Computed values

| Compound | Space group | Case | Theory | Remark | Calculated E_gap [eV] | measured |
|---|---|---|---|---|---|---|
| Nb2GaC MAX phase | P63/mmc | +2.4% biaxial strain in the (10-10) plane | DFT-HSE06 | - | 0.00 | - |
| cubic FrNbN2 | Fd-3m | - | DFT-HSE06 | - | 2.57 | - |
| tetragonal SrZn3Al4 | P4/mmm | - | DFT-HSE06 | - | 0.00 | - |
| triclinic ordered PbHg2Se1.5S1.5 | P1 | +2% biaxial strain in the (001) plane | DFT-HSE06 | - | 1.90 | - |
| Zr3MoPt2 | P4/mmm | - | DFT-HSE06 | - | 0.00 | - |
| orthorhombic KLiO | Cmce | - | DFT-r2SCAN | - | 3.25 | - |
| L12 Pd3Au | - | - | DFT-HSE06 | - | 0.00 | - |
| orthorhombic ordered In0.25Ga0.75As0.5Sb0.5 | Amm2 | - | AM05 | - | 0.00 | - |
| monoclinic InGa2BSb4 | Pm | +3% biaxial strain in the (001) plane | DFT-HSE06 | - | 0.00 | - |
| triclinic AgZn3InS5 | P1 | at 3 GPa | DSH | - | 3.09 | - |
| Ga2TeSe | R3m | - | HSE06+D3 | - | 1.36 | GaTe0.5Se0.5 (alloy, monoclinic, C2/m): band gap 1.8 eV (nanostructure, photoluminescence) |
| SrPdAu4 | P-6m2 | - | DFT-PBEsol | - | 0.00 | - |
| cubic LiScNiSi | F-43m | -1.2% biaxial strain in the (001) plane | rev-vdW-DF2 | - | 0.69 | - |
| MgCd2S3 | P3m1 | +1.2% biaxial strain in the (0001) plane | HSE06@PBE | - | 2.53 | - |
| rhombohedral ordered In0.2Ga0.8P0.4Sb0.6 | R3m | on the lattice of InGa4P2As3 | DFT-HSE06 | doubtful | 0.31 | - |
| Sc3WO | Pm-3m | on the lattice of Sc3NbO | N12-SX | - | 0.00 | - |